CsGeClF2 (space group P21/m) by hybrid DFT (HSE06) -> calculated band gap 4.48 eV
Cs₂GeBr₂F₄ (space group I4/mmm, #139), gap: HSE06 by the Bethe-Salpeter equation (on r2SCAN's bands, from HSE06's gap) -> first bright exciton energy (based on the HSE06 gap) 4.20 eV
SbAsO₄ (space group Pnma, #62) by hybrid DFT (HSE06) -> volume per atom 18.3 Å3/atom [experiment: SbAsO4 (P21/m): volume 14.65 Å³/atom (diffraction)]
SrGaSiH (space group P3m1, #156) by r2SCAN+rVV10 -> magnetic moment 0.00 μ_B/atom
Ba₃SnO (space group Imma, #74) by hybrid DFT (HSE06) -> calculated band gap 0.00 eV
Au4Tl3 (space group R-3m) by PET-OMAD -> (∂P/∂T)_V at 300 K (MLIP) 4.86 MPa/K
NaVO₂(OH)₂ (space group Pc, #7) by r2SCAN, static, by perturbation theory -> powder average of the second-order non-linear coefficient d at zero frequency 7.96 pm/V, static SHG d_max (parallel polarizations) 15.69 pm/V
NaHgCl (space group P4/nmm, #129) by r2SCAN+rVV10 -> magnetic moment 0.00 μ_B/atom